r2SCAN+D3(BJ) predicts that Ge at the Al position (GeAl) in Ca₂Al₂Se₅ (P-3m1) (1 of 8 replaced) has a lattice constant a of 4.025 Å, a lattice constant c of 16.60 Å, a mean distance from the doped site to its 4 nearest neighbours of 2.560 Å and a change in volume per atom of 0.948 %.
r2SCAN+D4 gives a neutral N vacancy (site 3 of 8) in In4GaAl3N8 (Cm) (32-atom cell, from the pure elements) a formation energy of 4.40 eV.
Experimentally, Pt3In (Pm-3m) has a volume of 15.86 Å³/atom (diffraction). PET-MAD-S 1.6 (machine-learned potential) gives L12 Pt₃In a volume of 16.2 Å³ per atom.
LDA predicts that Nb₃V (Fm-3m) has a density of states within about 0.4 eV of the Fermi level of 1.541 states/eV per atom.
SCAN+rVV10 gives AgSnAsTe₃ (P2₁/m) a formation energy of -0.05 eV per atom.
r²SCAN predicts that Ba at the Sr position (BaSr) (9-fold site) in Sr₄Nb₃O₁₀ (I4/mmm) (1 of 8 replaced) (remark: doubtful: the cell, or its vacuum, may be too small for this result) has a mean distance from the doped site to its 9 nearest neighbours of 2.796 Å.
r²SCAN predicts that Cd₃Hg₂Te₅ (Cm) has a lattice constant a of 15.38 Å, a lattice constant b of 4.647 Å and a lattice constant c of 11.37 Å.
PBEsol+DMFT predicts that Ni at the Ir position (NiIr) (next to 10 Ir and 2 Mn) in MnIr₈ (I4/mmm) (1 of 24 replaced) has a largest lasting moment of a d shell in the paramagnet of 1.297 μB and a largest instantaneous moment of a d shell of 2.435 μB.
WC gives Ni₂HfGe₂ (100) (P4/nmm) (3.8 Å thin film) a density of states within about 0.2 eV of the Fermi level of 0.656 states/eV per atom.
HISS predicts that a neutral N-on-In antisite defect (NIn) (site 1 of 6) in In₆NP₅ (P3m1) (36-site supercell) has a theoretical gap between filled and empty levels of 0.040 eV.
r²SCAN predicts that Zr substituting for Ru in B20 RuGe (P213) (1 in 16) (remark: doubtful) has a net spin moment of the cell of 2 μB and a largest spin moment on one atom of 0.352 μB.
mBEEF gives NiTi (010) (Pnma) (8.1 Å thin film) a density of states within about 0.2 eV of the Fermi level of 1.050 states/eV per atom.
PBEsol gives CrRh₂ (I4/mmm) a volume of 12.8 Å³ per atom.
HSE06 predicts that EuCuOSe (100) (P4/nmm) (7.8 Å thin film) (remark: doubtful: it includes the strain energy of another functional's geometry) has a surface energy of 0.83 J/m².
HISS gives CsRbBr₂F₂ (110) (I4mm) (11.8 Å thin film) an ionization potential of 7.15 eV.
EAM (force field) gives AgCu (001) (Cmmm) (4.1 Å thin film) a surface energy of 1.25 J/m².
r2SCAN+D3(BJ)-ATM predicts that NbMo₃ (110) (Fm-3m) (11.2 Å thin film) has a work function of 4.49 eV.
PET-OMat-S (machine-learned potential) predicts that Pb at the Hf position (PbHf) (8-fold site) in Hf₅Ge₃ (P6₃/mcm) (1 of 20 replaced) has a substitution energy of 3.10 eV.
SevenNet-0 (machine-learned potential) predicts that Ti₅Ni₃ (P4/mmm) (remark: without LO-TO splitting) has a highest zone-center phonon frequency of 252 cm⁻¹.
PBEsol predicts that AuAg₆Zn₂ (110) (C2/m) (11.4 Å thin film) has a density of states within about 0.2 eV of the Fermi level of 0.233 states/eV per atom.
LDA gives LaY3AgAu (I4/mmm) a density of states within about 0.4 eV of the Fermi level of 1.068 states/eV per atom.
BEEF-vdW predicts that a neutral vacancy on the Ni sublattice (VNi) (site 2 of 3) in CoNi₃CuAl₅ (P4mm) (40-atom supercell, referenced to the pure elements) (remark: doubtful: it includes the strain energy of another functional's geometry) has a formation energy of 1.17 eV.
PBEsol predicts that Zn at the Fe position (ZnFe) in skutterudite BaFe₄Sb₁₂ (1 of 8 replaced) has a density of states within about 0.4 eV of the Fermi level of 0.451 states/eV per atom, a net spin moment of the cell of 0.000 μB and a largest spin moment on one atom of 0.000 μB.
r²SCAN gives Pd₆Ag₅Bi (010) (Cmmm) (12.5 Å thin film) a mean distance to the nearest neighbour of 2.758 Å, a distance between the film's outermost nuclei of 11.11 Å and a shortest distance between two atoms of 2.706 Å.